Calculated properties

compound, space group, system, method, remark, highest phonon wavenumber at q = 0 (without LO–TO splitting) [1/cm], experimental value
WTe2, -, "sheet, +1% biaxial strain in its plane", PET-OMAD-S (machine-learned potential), without LO-TO splitting, 241, -
Cu3Rh, Cmmm, "+1.5% biaxial strain in the (001) plane, other dimensions held", DFT (PBEsol), without LO-TO splitting, 259, -
ScTaO4, I-4m2, on the lattice of YTaO4, DFT (PBE), without LO-TO splitting, 598, -
Ti2CaSrO6, I-42m, -, rigid-ion Morse (force field), without LO-TO splitting, 881, -
ZrSnO3, R3m, -, r2SCAN meta-GGA, without LO-TO splitting, 587, -
romarchite (SnO), -, -2% biaxial strain in the (001) plane, rVV10, without LO-TO splitting, 463, -
NbPbCaKO6, F-43m, -, MACE-MPA-0 (machine-learned potential), without LO-TO splitting, 788, -
NbHf3C4, Pm-3m, -, DFT (PBEsol), without LO-TO splitting, 597, -
cubic perovskite SnPbO3, Pm-3m, at 3 GPa, DFT (PBEsol), without LO-TO splitting, 704, -
Re3Al, Fm-3m, -, PET-MAD-S 1.6 (machine-learned potential), without LO-TO splitting, 315, -
Mo2S3Se, P3m1, -1.5% uniaxial strain along [1-100], GFN1-xTB (tight binding), doubtful: it relaxed to a cell whose proportions differ from the given one's by over 8%; without LO-TO splitting, 401, -
3R-WS2, R3m, +2% biaxial strain in the (10-10) plane, GFN1-xTB (tight binding), without LO-TO splitting, 439, "unstrained WS2 (P63/mmc): highest zone-centre phonon 438.3 cm⁻¹ (powder, 300 K, infrared reflectance)"
Al5BSb6, P3m1, -, MACE-MPA-0 (machine-learned potential), without LO-TO splitting, 446, -
hcp Mg, P63/mmc, -2% biaxial strain in the (0001) plane, PET-OMAD-S (machine-learned potential), without LO-TO splitting, 262, "unstrained Mg (hcp, P63/mmc): highest zone-centre phonon 7.23 THz (290 K, Γ3+ mode, from force-constant fit to measured phonon data)"
Ag2Mg, Cmcm, at 4 GPa, WC, doubtful: it relaxed to a cell whose proportions differ from the given one's by over 8%; without LO-TO splitting, 292, -
hexagonal CdTe, P63mc, "+1.6% biaxial strain in the (0001) plane, other dimensions held", SevenNet-l3i5+D3(BJ) (machine-learned potential), without LO-TO splitting, 137, unstrained CdTe (F-43m): highest zone-centre phonon 141 cm⁻¹ (Raman scattering)
TiHfN2, P4/mmm, -, PET-MAD-S 1.6 (machine-learned potential), without LO-TO splitting, 545, -
Na2SO4, Cmcm, -, PET-OMat-S (machine-learned potential), without LO-TO splitting, 1126, "Na2SO4 (thenardite, Fddd): highest zone-centre phonon 1154 cm⁻¹ (Raman spectroscopy)"
Al2Ga5ScO12, R3, -, MACE-MPA-0 (machine-learned potential), without LO-TO splitting, 684, -
In3TlAs4, P3m1, -, GFN1-xTB (tight binding), without LO-TO splitting, 235, -
Ga2BAs3, Imm2, -2% biaxial strain in the (010) plane, DFT (PBE), without LO-TO splitting, 594, -
Ti, P6/mmm, +1.6% biaxial strain in the (11-20) plane, MACE-MPA-0 (machine-learned potential), without LO-TO splitting, 170, -
Ti2LaNaO6, I-42m, -, SevenNet-0 (machine-learned potential), without LO-TO splitting, 779, -
AlRu2Ta, P4/mmm, -, r2SCAN meta-GGA, without LO-TO splitting, 369, -
2H-SiC, P63mc, -, DFT (PBEsol), without LO-TO splitting, 824, "SiC (3C (zinc blende), F-43m): highest zone-centre phonon 797.5 cm⁻¹ (292 K, FTIR reflectance)"
TiGePTe2, -, "sheet, -1% biaxial strain in its plane", PET-OMat-S (machine-learned potential), without LO-TO splitting, 279, -
Ga3InB2Sb6, P3m1, -, PET-OMAD-S (machine-learned potential), without LO-TO splitting, 516, -
Pt3CoSi4, Pm, -, PET-OMat-S (machine-learned potential), without LO-TO splitting, 441, -
Cu2Sc, I4/mmm, +0.8% biaxial strain in the (001) plane, PET-MAD-S 1.6 (machine-learned potential), without LO-TO splitting, 255, -
MgH4O2Cl2, C2/m, -, DFT (PBE), without LO-TO splitting, 3491, -
CuNaH2O2, C2, -, DFT (PBEsol), without LO-TO splitting, 3433, -
Fe2Cu2PAs, P4mm, -, PET-OMat-S (machine-learned potential), without LO-TO splitting, 394, -